First-principles data

Cs2CoI4 (Pnma) / HSE06 / electronic permittivity 3.31 / refractive index 1.82 / birefringence 0.028 / reflectance below the gap 0.085 / electronic polarisability 32.7 Å³ per formula unit
anapaite (Ca2Fe(PO4)2·4H2O) / HSE06 / electronic permittivity 2.61 / refractive index 1.62 / birefringence 0.041 / reflectance below the gap 0.056 / electronic polarisability 19.5 Å³ per formula unit; vs observed: refractive index 1.613 (anapaite, at 589 nm, single listed index)
RbAl(SeO4)2 (P-3m1) / r²SCAN (remark: has imaginary modes) / electronic permittivity 2.49 / refractive index 1.58 / birefringence 0.041 / reflectance below the gap 0.050 / electronic polarisability 15.1 Å³ per formula unit / highest polar longitudinal frequency 1038 cm-1
PZT 25/75 (I4mm) / r²SCAN / electronic permittivity 5.93 / ionic permittivity 66.7 / refractive index 2.43 / birefringence 0.067 / reflectance below the gap 0.174 / electronic polarisability 39.8 Å³ per formula unit
AgMoO3F (P21/m) / HSE06 / electronic permittivity 4.23 / refractive index 2.06 / birefringence 0.278 / reflectance below the gap 0.120 / electronic polarisability 10.5 Å³ per formula unit
ZnIn2Te2Se2 (C2) / HSE06 / electronic permittivity 7.47 / refractive index 2.73 / birefringence 0.121 / reflectance below the gap 0.216 / electronic polarisability 34.5 Å³ per formula unit
Bi2GeO5 (Cm) / r²SCAN / electronic permittivity 4.52 / ionic permittivity 16.1 / refractive index 2.13 / birefringence 0.287 / reflectance below the gap 0.130 / electronic polarisability 16.8 Å³ per formula unit
Ba2SrV2O8 (R-3m) / r²SCAN (remark: has imaginary modes) / electronic permittivity 3.65 / refractive index 1.91 / birefringence 0.027 / reflectance below the gap 0.098 / electronic polarisability 22.4 Å³ per formula unit / highest polar longitudinal frequency 975 cm-1
SrScSi4N7 (P63mc) / r²SCAN / electronic permittivity 4.91 / ionic permittivity 9.25 / refractive index 2.22 / birefringence 0.003 / reflectance below the gap 0.143 / electronic polarisability 19.5 Å³ per formula unit
lead sulfite (Pnma) / HSE06 / electronic permittivity 3.95 / refractive index 1.99 / birefringence 0.022 / reflectance below the gap 0.109 / electronic polarisability 8.78 Å³ per formula unit; vs observed: PbSO3 (P21/m): refractive index 2.052 (at 589 nm, immersion liquids)
ternary skutterudite Ge3Ir2S3 (R-3) / HSE06 / electronic permittivity 11.1 / refractive index 3.33 / birefringence 0.030 / reflectance below the gap 0.289 / electronic polarisability 26.6 Å³ per formula unit
Mg4MnO5 (C2/m) / HSE06 / electronic permittivity 3.28 / refractive index 1.81 / birefringence 0.006 / reflectance below the gap 0.083 / electronic polarisability 9.94 Å³ per formula unit